First-principles data

r²SCAN+D4 run on MoV3Ta3Se14 (space group R3) finished: volume = 22 Å3/atom
r²SCAN+rVV10 run on SrMnSi (space group P4/nmm) finished: volume = 26 Å3/atom
r²SCAN run on Ga3RbO5 (space group P212121) finished: volume = 15 Å3/atom
r²SCAN run on Mg3Pt8Te11 (space group P-3) finished: volume = 28 Å3/atom
r²SCAN run on Zn12Mg17 (space group I-43m) finished: volume = 18 Å3/atom
r²SCAN+rVV10 run on Al4MgLi2Te8 (space group P-4) finished: volume = 31 Å3/atom
r²SCAN run on lenaite (FeAgS2) finished: volume = 21 Å3/atom [lab value: volume 20.62 Å³/atom (diffraction)]
r²SCAN+U+rVV10 run on tetragonal BaO2 (space group I4/mmm) finished: volume = 16 Å3/atom [lab value: volume 16.33 Å³/atom (diffraction)]
r²SCAN run on Al8Co16Mn7Y (space group Fm-3m) finished: volume = 12 Å3/atom
r²SCAN+rVV10 run on CoIrGa2 (space group Fm-3m), no spin finished: volume = 13 Å3/atom
HSE06 run on BiKRb2O3 (space group P213) finished: volume = 25 Å3/atom
r²SCAN run on Ti7Co2Mg5N14 (space group C2/m) finished: volume = 10 Å3/atom